Calculated properties

formula & space group & method & result & expt. \\
\hline
MoSe$_2$(0001) covered by CaMg$_2$Sb$_2$(0001), coincidence cell 2 & - & r2SCAN+rVV10 & work of separation 0.423 J/m²; shortest distance across 2.83 Å; interface dipole -0.629 eV & - \\
MnCoNiSn & P4/nmm & r2SCAN meta-GGA & largest atomic moment 3.66 μB; magnetisation 1.15 T; size of the spin polarisation at Fermi level 15 %; lead of parallel spins over the best other order 56 meV per magnetic atom & MnCoNiSn (F-43m): saturation moment per atom = 1.2 μB (5 K, magnetisation isotherm to 50 kOe) \\